Task: estimate the HSE06 result for Sr2CoO3 in Immm (remark: without LO-TO splitting).
Answer: top zone-centre optical mode 557 cm⁻¹

Q: What does optB86b-vdW give for SrCu2O2 in I4_1/amd (-0.8% uniaxial deformation along [110])?
A: The calculated minimum direct energy gap is 1.869 eV.
In the lab, unstrained SrCu2O2 (I41/amd) shows a band gap of 3.3 eV (298 K).

Task: estimate the r2SCAN+D3(BJ)-ATM result for Ca2In4S5O3 in Cm.
Answer: mean high-frequency relative permittivity 5.297 and n_avg (long-wavelength limit, mean over directions) 2.302

Q: What does HSE06 give for Ir4Cu3 in R3 (under an applied pressure of 20 GPa)?
A: The atomic volume is 12.4 Å³/atom.

Q: What does BEEF-vdW give for LaNaOSe in P4/nmm?
A: The atomic volume is 21.9 Å³/atom.

Q: What does mBEEF give for Nb4V2C3 in P31m?
A: The atomic volume is 12.9 Å³/atom.

Task: estimate the PBEsol result for ordered PbS0.6Te0.4 in C2/m (remark: without LO-TO splitting).
Answer: top zone-centre optical mode 194 cm⁻¹

Task: estimate the r²SCAN result for silver aluminum disulfide in Pna2_1 (under an applied pressure of 6 GPa).
Answer: lowest zone-centre optic mode frequency (negative when imaginary) 29.61 cm⁻¹, mean high-frequency relative permittivity 5.417 and n_avg (long-wavelength limit, mean over directions) 2.327
Experiment gives AgAlS2 (chalcopyrite, I-42d) at ambient pressure a refractive index of 2.3.

Task: estimate the r²SCAN result for PbCu2O3 in P2/m.
Answer: mass density 7.745 g/cm³, mean nearest-neighbour distance 2.021 Å and mean Pb–neighbor distance (8 nearest neighbors) 2.681 Å

Q: What does LDA give for CdBeZn2S4 in R3m?
A: The orientationally averaged effective hole mass (harmonic average) is 0.499 mₑ.

Task: estimate the MACE-MPA-0 (machine-learned potential) result for Sr5CdO6 in C2/m.
Answer: compression modulus 86 GPa

Task: estimate the N12 result for zinc-blende CdSe in F-43m (+3% uniaxial strain along [110], other dimensions held).
Answer: energy relative to the unstrained structure 5.017 meV/atom and uniaxial normal stress (compression negative) 2.157 GPa

Task: estimate the PET-OMat-S (machine-learned potential) result for ordered Sr0.5Ca0.5Te3 in P-4.
Answer: elastic constant C11 45.04 GPa, elastic constant C12 35.27 GPa, elastic constant C13 16.88 GPa, elastic constant C33 63.95 GPa and elastic constant C44 -1.84 GPa

Q: What does r²SCAN give for cesium hexafluorotitanate(IV) in P-3m1?
A: The lowest zone-centre optic mode frequency (negative when imaginary) is 56.93 cm⁻¹, the mean high-frequency relative permittivity is 2.359, the n_avg (long-wavelength limit, mean over directions) is 1.536 and the ne − no is -0.029.

Q: What does HSE12 give for Fe3GaSi2 in P6/mmm?
A: The net magnetization is 0.00 μ_B/atom.

Task: estimate the HSE06 result for NiCuPb2 in P-3m1 (remark: without LO-TO splitting).
Answer: top zone-centre optical mode 180 cm⁻¹

Task: estimate the HSE06 result for Pb3GeS4 in Amm2.
Answer: calculated minimum direct energy gap 1.593 eV

Task: estimate the HSE06 result for Ba2CuAg3O4 in C2/m.
Answer: maximum phonon frequency at Γ (simulation cell) 594.2 cm⁻¹ and enthalpy of mixing ΔH_mix from the I41/amd end members BaCu2O2 and BaAg2O2 -2.707 meV/atom

Q: What does r²SCAN give for MnGa in Cmcm?
A: The maximum first-shell Mn–neighbour separation r_max is 3.016 Å.

Q: What does PBEsol give for LuScIn4S8 in C2/m ((010) in-plane biaxial strain of -1%)?
A: The calculated bandgap energy is 0.00 eV.

Q: What does PET-MAD-S 1.6 (machine-learned potential) give for lanthanum orthotantalate in Cmc2_1 ((100) in-plane biaxial strain of +1.5%)?
A: The lowest zone-centre optic mode frequency (negative when imaginary) is 60.11 cm⁻¹.

Task: estimate the BLYP result for CdZn3Sn2O8 in R-3m.
Answer: electron band mass 0.18 mₑ

Q: What does PBEsol give for Ag2AlAsS4 in P1 ((001) in-plane biaxial strain of +1.6%)?
A: The energy relative to the unstrained structure is 1.593 meV/atom and the average in-plane stress (tensile positive) is 0.744 GPa.

Q: What does vdW-DF-C09 give for Ti6O in P-31m ((11-20) in-plane biaxial strain of +2%)?
A: The atomic volume is 15.2 Å³/atom.
When unstrained Ti6O (P-31m) is measured, the volume is 15.43 Å³/atom (diffraction).